First-principles data

Within HSE06@PBE, MgSiP2 in Pna21 is found to have a calculated smallest direct gap of 2.623 eV. When MgSiP2 (chalcopyrite, I-42d) is measured, the band gap is 2.34 eV (UV-vis-NIR transmittance).
AsCl6K2Na in Fm-3m (2 GPa) was studied in r²SCAN, where its volume equals 25.4 Å³/atom.
ordered Cd0.5Zn0.5Te in P-4m2 (-3% (001) biaxial strain) was studied in SevenNet-0 (machine-learned potential), where its volume equals 32.1 Å³/atom.
Within PBE, FeNiO2 in C2/m (+1% (100) biaxial strain) is found to have a volume of 9.7 Å³/atom.
ordered MgS0.25Se0.5Te0.25 in Cm was studied in BLYP, where its volume equals 28.4 Å³/atom.
Within MACE-MPA-0 (machine-learned potential), IrRhNiAl3 in P3m1 is found to have a lowest optical phonon at the zone centre (negative if imaginary) of 131.6 cm⁻¹.
Within PBE, a sheet of SnO (+2.25% uniaxial strain in its plane, at right angles to a shortest lattice vector) is found to have a calculated band gap of 2.98 eV.
KLaHfZrO6 in F-43m was studied in MACE-MPA-0 (machine-learned potential), where its lowest optical phonon at the zone centre (negative if imaginary) equals -235.8 cm⁻¹.